How well do first-principles methods describe Cu2(AsO4)Cl (P21/m)?

Volume: calculated: r2SCAN meta-GGA 14.04 Å³/atom; r2SCAN+U 14 Å³/atom | expt.: 13.96 Å³/atom (diffraction)